First-principles data

1. BSF in R3m: PET-MAD-S 1.6+D3(BJ) (machine-learned potential) mean lattice thermal conductivity at 300 K 22.52 W/(m K), lattice thermal conductivity across the c axis at 300 K 32.60 W/(m K), lattice thermal conductivity along the c axis at 300 K 2.370 W/(m K), mean lattice thermal conductivity at 300 K with a single isotope of each element 22.99 W/(m K)
2. 3R graphite (C), at 1.5 GPa: optB88-vdW volume 8.5 Å³ per atom; vs experimental value: C (R-3m) at ambient pressure: volume = 8.74 Å³/atom (diffraction)
3. Co<sub>4</sub>Ni<sub>3</sub>Ge<sub>2</sub> in P-3m1: PBEsol density of states within about 0.2 eV of the Fermi level 1.146 states/eV per atom, spin polarisation near the Fermi level -53.06 %, shear modulus (Hill average) 47.77 GPa, Young's modulus (Hill average) 133.4 GPa, elastic constant C11 359.3 GPa, elastic constant C12 172.2 GPa
4. Ca2InSbO6 in C2/m, +0.8% biaxial strain in the (100) plane: r2SCAN volume 12.8 Å³ per atom
5. SrCd<sub>2</sub>Br<sub>6</sub> in P-62m: r2SCAN electron effective mass 0.22 electron masses
6. SiSe<sub>2</sub> in P2<sub>1</sub>/c: r2SCAN+D3(BJ) formation energy -0.51 eV per atom; vs experimental value: SiSe2 (phase not stated): formation enthalpy = -177.6 kJ/mol (single crystal, 298.15 K, fluorine combustion calorimetry)
7. GaIn<sub>2</sub>AsSb<sub>2</sub> in Imm2: r2SCAN volume 30.7 Å³ per atom
8. ZrTi<sub>2</sub>Sr<sub>3</sub>O<sub>9</sub> in P-3m1, +2.4% biaxial strain in the (0001) plane, other dimensions held: PBEsol (remark: without LO-TO splitting) highest zone-center phonon 786 cm⁻¹
9. LaGe<sub>2</sub>NbO<sub>8</sub> in I-4: PBEsol static dielectric constant 51.7
10. InCs<sub>2</sub>Sb in Amm2: optB88-vdW formation energy -0.54 eV per atom
11. GaNiTi in P-62m, -1% biaxial strain in the (10-10) plane: r2SCAN (remark: without LO-TO splitting) highest zone-center phonon 278 cm⁻¹
12. NbOsAs in F-43m, on the lattice of NbOsSb: PBEsol density of states within about 0.2 eV of the Fermi level 0.070 states/eV per atom
13. Y<sub>2</sub>S<sub>2</sub>Se in Immm: PBEsol elastic Debye temperature 284.4 K
14. AgPt<sub>2</sub>Y in I4/mmm: PET-OMAD-S (machine-learned potential) formation energy -0.75 eV per atom
15. Zn<sub>4</sub>Zr<sub>4</sub>CdMg<sub>3</sub> in I4mm: r2SCAN+SOC volume 19.4 Å³ per atom
16. rhombohedral Al<sub>4</sub>C<sub>3</sub>, +3% uniaxial strain along [11-20], other dimensions held: GW (G0W0@HSE06) calculated smallest direct gap 2.960 eV
17. SnHgCuLiS<sub>4</sub> in I-4: r2SCAN+SOC hole mass (harmonic mean over directions) 0.488 m_e
18. Al<sub>2</sub>CO in P-4m2: MS2 (remark: doubtful: it includes the strain energy of another functional's geometry) formation energy -1.30 eV per atom
19. MgZnO2 in P4/mmm, +1% uniaxial strain along [110], other dimensions held: r2SCANh calculated band gap 3.16 eV; vs experimental value: Mg0.5Zn0.5O (alloy): band gap = 4.5 eV (film, metastable solid solution)
20. AgYSr<sub>2</sub>Se<sub>4</sub> in P2/m: PBEsol transverse speed of sound in a polycrystal 2.153 km/s, elastic Debye temperature 241.2 K
21. Ba2SrCaAg in P4/mmm: PET-OMat-S (machine-learned potential) bulk modulus 14 GPa
22. AlIr<sub>2</sub>DyCa in C2: HSE06 calculated band gap 0.00 eV
23. ordered BiSe<sub>0.5</sub>S<sub>0.5</sub> in R3m: PBEsol volume 25.3 Å³ per atom
24. SnGa<sub>2</sub>ZnSr in Imm2: PBEsol lowest optical phonon at the zone centre (negative if imaginary) 41.95 cm⁻¹, electron-phonon coupling constant λ 0.383, electrons' mean free path at 300 K 9.424 nm
25. RbTlTeSe4 in Cm, on the lattice of KTlTeSe4: HSE06 calculated smallest direct gap 1.550 eV
26. Mg<sub>3</sub>BN<sub>3</sub> in P4/mmm, at 5 GPa: LDA elastic constant C33 315.4 GPa, elastic constant C44 11.74 GPa, Poisson's ratio (Hill average) 0.352
27. Al<sub>3</sub>Ru<sub>2</sub> in I4/mmm, +2.25% shear strain between [100] and [001]: LDA (VWN) density of states within about 0.2 eV of the Fermi level 0.284 states/eV per atom
28. BiCaS<sub>2</sub>Br in C2/m, +1% biaxial strain in the (010) plane: r2SCAN (remark: without LO-TO splitting) highest zone-center phonon 300 cm⁻¹
29. ZnGaInO<sub>4</sub> in R3m, +0.75% uniaxial strain along [1-100]: PBEsol (remark: doubtful) mean electronic relative permittivity 4.635, long-wavelength refractive index (mean over directions) 2.153; vs experimental value: unstrained ZnGaInO4 (phase not stated): electronic permittivity = 3.6
30. Ni<sub>2</sub>Nb<sub>2</sub>SiGe in Imma: MACE-MPA-0 (machine-learned potential) transverse speed of sound in a polycrystal 3.236 km/s, elastic Debye temperature 445.4 K
31. ordered BCl<sub>0.5</sub>Br<sub>2.5</sub> in Pm: r2SCAN+D3(BJ) (remark: without LO-TO splitting) highest zone-center phonon 891 cm⁻¹
32. SnCdCu<sub>2</sub>SeTe<sub>3</sub> in Cm: MACE-MPA-0 (machine-learned potential) shear modulus (Hill average) 15.49 GPa, Young's modulus (Hill average) 41.49 GPa, Poisson's ratio (Hill average) 0.339, longitudinal speed of sound in a polycrystal 3.333 km/s, transverse speed of sound in a polycrystal 1.645 km/s, elastic Debye temperature 177.5 K